DFT results

Ba2SrPbSe4 (space group P2/m) / evGW0@r2SCAN / calculated largest Eg near the Fermi energy: 3.364 eV / calculated occupied-unoccupied gap: 3.364 eV
orthorhombic MgGeN2 (space group Pna21), Co substituting for Ge, 12.5% Co / PBEsol (remark: doubtful) / calculated largest Eg near the Fermi energy: 0.558 eV; vs lab value: MgGeN2 (Pna21): band gap = 4.28 eV (film, optical transmittance)
CaInVF6 (space group P312), neutral Ne at an interstitial site (Ne_{i}), supercell of 27 atoms / CAM-B3LYP (remark: doubtful) / calculated largest Eg near the Fermi energy: 6.647 eV
Na3VO3S (space group R3c), Si replacing vanadium (Si_{V}), site fraction 1/4 / revPBE0 / calculated largest Eg near the Fermi energy: 3.670 eV / calculated occupied-unoccupied gap: 1.415 eV / total spin magnetic moment of the cell: 1 Bohr magnetons / maximum atom-resolved spin moment: 0.422 Bohr magnetons
O1-NiO2, Se replacing O (Se_{O}), site fraction 1/18 / evGW0@PBEsol / calculated largest Eg near the Fermi energy: 1.241 eV / calculated occupied-unoccupied gap: 1.241 eV
NaMgCuF6 (space group P312), neutral F-site vacancy (V_{F}), supercell of 27 atoms / HISS (remark: doubtful) / calculated largest Eg near the Fermi energy: 3.329 eV
InAs, Nb replacing In (Nb_{In}), with 12.5% niobium / HSE06 / calculated largest Eg near the Fermi energy: 0.200 eV / calculated occupied-unoccupied gap: 0.200 eV / total spin magnetic moment of the cell: 2 Bohr magnetons / maximum atom-resolved spin moment: 1.369 Bohr magnetons; vs lab value: InAs (F-43m): band gap = 0.42 eV (at 2 K, by photoluminescence, on a single crystal)
PdF4, Pt substituting for Pd in a sheet, 1 in 4 / HISS (remark: doubtful) / calculated largest Eg near the Fermi energy: 1.682 eV
Mg3Al2GeO8 (space group Cm) / HSE06 / calculated largest Eg near the Fermi energy: 4.698 eV / calculated occupied-unoccupied gap: 4.698 eV
MgCd3Zn2O6 (space group Pm), neutral Zn antisite on the Cd site (Zn_{Cd}) (site 2 of 3), supercell of 24 atoms / HISS / calculated largest Eg near the Fermi energy: 2.579 eV / calculated occupied-unoccupied gap: 2.579 eV
TlGeSbBr6 (space group P312), neutral Br self-interstitial (Br_{i}), supercell of 27 atoms / HSE06 / calculated largest Eg near the Fermi energy: 2.866 eV / calculated occupied-unoccupied gap: 0.000 eV
Pb6S3Se2Te (space group P-3m1), neutral Se-on-S antisite (site 2 of 2), 36-atom cell / r²SCAN / calculated largest Eg near the Fermi energy: 0.651 eV / calculated occupied-unoccupied gap: 0.651 eV
LiBaP (space group P63/mmc), neutral P vacancy, 24-atom cell / optPBE-vdW / calculated largest Eg near the Fermi energy: 0.394 eV / calculated occupied-unoccupied gap: 0.000 eV
Rb2LiTiCl6 (space group P-3m1) / LC-ωPBE (remark: doubtful) / calculated largest Eg near the Fermi energy: 8.575 eV
B4P2AsSb (space group Cm), S substituting for As, 1 in 4 / HSE06 / calculated largest Eg near the Fermi energy: 0.749 eV / calculated occupied-unoccupied gap: 0.000 eV
NaAgTl2F6 (space group R3), Cd substituting for Tl (6-fold site), 1 in 6 / HSE06 / calculated largest Eg near the Fermi energy: 2.223 eV / calculated occupied-unoccupied gap: 2.223 eV / total spin magnetic moment of the cell: 1 Bohr magnetons / maximum atom-resolved spin moment: 0.641 Bohr magnetons